Calculated properties

* Ba4Ge3S9Cl2 [P6_3, #173]: PBE+D3 lattice constant a 9.776 Å, lattice constant c 12.017 Å; vs expt.: a = 9.82, c = 12.054 Å (hexagonal)
* Na3Si17 [Fd-3m, #227]: rev-vdW-DF2 lattice constant a 14.762 Å; vs expt.: a = 14.717 Å (single crystal, X-ray diffraction from)
* lithium thiogermanate (Li4GeS4) [Pnma, #62]: PBEsol lattice constant a 14.036 Å, lattice constant b 7.705 Å, lattice constant c 6.081 Å; vs expt.: a = 14.034, b = 7.755, c = 6.15 Å (diffraction, on the paper's own axes)
* BiSeI [Pnma]: r²SCAN lattice constant a 8.954 Å, lattice constant b 4.257 Å, lattice constant c 11.043 Å; vs expt.: a = 8.707, b = 4.22, c = 10.584 Å (on the paper's own axes)
* Ga2SnGeS6 [Fdd2]: BLYP lattice constant a 7.512 Å, lattice constant b 47.519 Å, lattice constant c 12.454 Å; vs expt.: a = 7.229, b = 45.366, c = 11.607 Å (298 K, diffraction, on the paper's own axes)
* trisodium hexafluoroaluminate (Na3AlF6) [P2_1/c, #14]: SCAN lattice constant a 5.321 Å, lattice constant b 5.549 Å, lattice constant c 9.281 Å, cell angle β 124.51 degrees; vs expt.: a = 5.414 Å (monoclinic alpha phase, 295 K, P21/n setting, diffraction, on the paper's own axes)
* Pr2Te4O11 [C2/c, #15]: optB88-vdW lattice constant a 12.793 Å, lattice constant b 5.277 Å, lattice constant c 16.443 Å, cell angle β 106.28 degrees
* rock-salt CaS [Fm-3m]: OFR2 lattice constant a 5.638 Å; vs expt.: a = 5.68 Å (NaCl type, 298 K)
* alpha-bismuth tantalate: r²SCAN0 lattice constant a 5.618 Å, lattice constant b 11.749 Å, lattice constant c 4.958 Å; vs expt.: a = 5.638, b = 11.773, c = 4.961 Å (diffraction, on the paper's own axes)
* nickel subsulphide (Ni3S2) [R32, #155]: HSEsol lattice constant a 5.613 Å, lattice constant c 6.944 Å; vs expt.: a = 5.746, c = 7.134 Å (heazelwoodite, rhombohedral)
* MnP-type palladium monogermanide: PBEsol lattice constant a 5.747 Å, lattice constant b 3.549 Å, lattice constant c 6.209 Å; vs expt.: a = 5.782, b = 3.481, c = 6.259 Å (diffraction, on the paper's own axes)
* NaSc(SeO3)2 [Pnma]: BEEF-vdW lattice constant a 13.039 Å, lattice constant b 5.578 Å, lattice constant c 8.361 Å; vs expt.: a = 12.807, b = 5.465, c = 8.141 Å (298 K, diffraction, on the paper's own axes)
* D022 vanadium trialuminide: HSE06+D3 lattice constant a 3.673 Å, lattice constant c 8.107 Å; vs expt.: a = 3.78, c = 8.322 Å (tetragonal)
* HgSO4 [Pmn21]: SCAN lattice constant a 6.590 Å, lattice constant b 4.805 Å, lattice constant c 4.849 Å; vs expt.: a = 6.572, b = 4.778, c = 4.812 Å (diffraction, on the paper's own axes)
* low-temperature germanium(IV) sulfide [Fdd2, #43]: RPBE (remark: it relaxed far from the starting structure) lattice constant a 11.081 Å, lattice constant b 23.443 Å, lattice constant c 8.823 Å; vs expt.: a = 11.66, b = 22.34, c = 6.86 Å (diffraction, on the paper's own axes)
* niobium pentafluoride (NbF5) [C2/m, #12]: HSE06 (remark: it relaxed far from the starting structure) lattice constant a 10.420 Å, lattice constant b 15.138 Å, lattice constant c 5.845 Å, cell angle β 91.92 degrees; vs expt.: a = 9.627, b = 14.456, c = 5.128 Å (293 K, powder XRD, on the paper's own axes)
* CoSb3 [Im-3]: RPBE lattice constant a 9.187 Å; vs expt.: a = 9.039 Å (skutterudite, 298 K)
* InGdBa2Te5 [Cmc2_1, #36]: B3LYP lattice constant a 4.639 Å, lattice constant b 21.118 Å, lattice constant c 14.620 Å; vs expt.: a = 4.501, b = 20.064, c = 14.078 Å (153 K, diffraction, on the paper's own axes)
* chromium metal (Cr) [Im-3m, #229]: PBE lattice constant a 2.866 Å; vs expt.: a = 2.88 Å (bulk)
* dinickel phosphide (Ni2P) [P-62m, #189]: PBEsol lattice constant a 5.806 Å, lattice constant c 3.320 Å; vs expt.: a = 5.865, c = 3.387 Å (Guinier X-ray powder diffraction)
* B2 YMg [Pm-3m]: r²SCAN0 lattice constant a 3.823 Å; vs expt.: a = 3.79 Å (CsCl type, 298 K)
* CrB-type PdZr: PBE lattice constant a 3.372 Å, lattice constant b 10.420 Å, lattice constant c 4.383 Å
* BaV2O6·H2O [P212121]: r²SCAN+D4 lattice constant a 7.366 Å, lattice constant b 8.985 Å, lattice constant c 9.652 Å
* marcasite-type osmium diphosphide: revPBE lattice constant a 5.142 Å, lattice constant b 5.950 Å, lattice constant c 2.958 Å; vs expt.: a = 5.101, b = 5.902, c = 2.918 Å (on the paper's own axes)